Calculated properties

Al6Ti2Y [P6/mmm] by HSE06 -> bulk modulus B 101 GPa
Hf3WS8 [P-6m2] by rVV10 (remark: without LO-TO splitting) -> ω_max(Γ) 388 cm⁻¹
Cu3Zn2Al [Cmmm], on the lattice of Au3Zn2Al by HSE03 -> theoretical E_gap 0.00 eV
Ni2SrSi2N [I4/mmm], +1% uniaxial strain along [100] by PBEsol -> frequency of the lowest Γ-point optical mode (negative values denote imaginary frequencies) 131.9 cm⁻¹
GeSn6C [P3m1], +1.2% biaxial strain in the (0001) plane by r²SCAN (remark: without LO-TO splitting) -> ω_max(Γ) 516 cm⁻¹
SnPtS3Se [Cm] by r²SCAN+D3(BJ) -> CBM effective mass 0.47 m0
ordered In0.8Al0.2Sb [R3m] by r²SCAN -> crystallographic density D_x 5.347 g/cm3, mean nearest-neighbour (NN) spacing 2.784 Å, a 4.581 Å, c lattice constant 56.13 Å, average distance from the Sb site to its 4 nearest neighbors 2.806 Å
MgGe2S2Se [I4/mmm] by r²SCAN -> ΔH_f -0.59 eV/atom
W4Nb3Mo [Cm] by PET-MAD-S 1.6 (machine-learned potential) -> average volume per atom 16.7 Å³ per atom
Ga2Rh3Nb [P4/mmm], on the lattice of VRh3Ga2 by HSEsol -> density of states within about 0.2 eV of the Fermi energy 0.244 states/eV per atom
Ir5Ru [Cmmm], +3% biaxial strain in the (001) plane, other dimensions held by SevenNet-l3i5 (machine-learned potential) -> frequency of the lowest Γ-point optical mode (negative values denote imaginary frequencies) 53.75 cm⁻¹
double perovskite WMnBa2O6 by r²SCAN (remark: not the ground state) -> max. atomic spin moment m_s 4.361 Bohr magnetons [measured: ordered moment 4.5 μB (for Mn, give or take 0.1, at 2 K, by neutron diffraction, on a powder)]
VTl2F6 [Fm-3m], -0.8% uniaxial strain along [111] by SCAN+rVV10 -> magnetization M 0.11 μ_B/atom
CMo2 [P-3m1] by r²SCAN -> average volume per atom 12.5 Å³ per atom
MnZrCa2O6 [Fm-3m] by vdW-DF (remark: not the ground state) -> CBM effective mass 0.68 m0
InAlGa2As4 [Amm2] by PET-OMAD-S (machine-learned potential) (remark: without LO-TO splitting) -> ω_max(Γ) 338 cm⁻¹
Ba4ZnCd [Cmmm], -3% biaxial strain in the (001) plane by r²SCAN -> average volume per atom 43.7 Å³ per atom
Cu6SiO8 [F-43m] by PBEsol (remark: without LO-TO splitting) -> ω_max(Γ) 820 cm⁻¹
SnRuCo2 [Fm-3m] by PBEsol -> ΔH_f 0.18 eV/atom
Ag2Au [C2/m], -2.25% biaxial strain in the (001) plane by CHGNet 0.3.0 (machine-learned potential) -> average volume per atom 17.7 Å³ per atom
GaAgSc2 [Fm-3m] by AM05 -> average volume per atom 19.0 Å³ per atom
C15 V2Ta [Fd-3m], -1.6% biaxial strain in the (111) plane by r²SCAN (remark: without LO-TO splitting) -> ω_max(Γ) 368 cm⁻¹
Co2YGe2 [I4/mmm], -1.5% biaxial strain in the (001) plane by BEEF-vdW -> density of states within about 0.2 eV of the Fermi energy 0.572 states/eV per atom, ΔE vs. the undeformed cell 4.163 meV/atom, average in-plane stress (tensile positive) -3.150 GPa
GePb3C3Sn [Amm2] by HISS -> frequency of the lowest Γ-point optical mode (negative values denote imaginary frequencies) 28.62 cm⁻¹
Hg3GeS4 [P1] by HSE06+D3(BJ) -> average volume per atom 22.8 Å³ per atom
SrNi2Si [Pmmn] by r²SCAN+rVV10 -> density of states within about 0.2 eV of the Fermi energy 0.385 states/eV per atom
Zr2HfGeO8 [Cmm2], on the lattice of HfTi2GeO8 by LC-ωPBE -> theoretical minimum direct band gap 10.21 eV
Ti4PAsBiSb [P2/m] by r²SCAN -> density of states within about 0.2 eV of the Fermi energy 0.644 states/eV per atom
Zr6PtPd [Pm-3] by PBEsol -> Poisson's ratio ν_H in the Hill approximation 0.397, longitudinal wave velocity of the polycrystalline aggregate 4.410 km/s, v_t (polycrystal) 1.827 km/s, elastic Debye temperature θ_D 228.0 K
Nb3Ta2TiC3 [R3] by HSE06 -> density of states within about 0.2 eV of the Fermi energy 0.364 states/eV per atom
Mg3Ge2CN6 [C2/m] by revTPSS -> theoretical E_gap 1.63 eV
CuK4RbO2Te [P4/mmm], on the lattice of RbK4CuO2Se by PBEsol (remark: doubtful) -> total (electronic + ionic) dielectric constant 7.1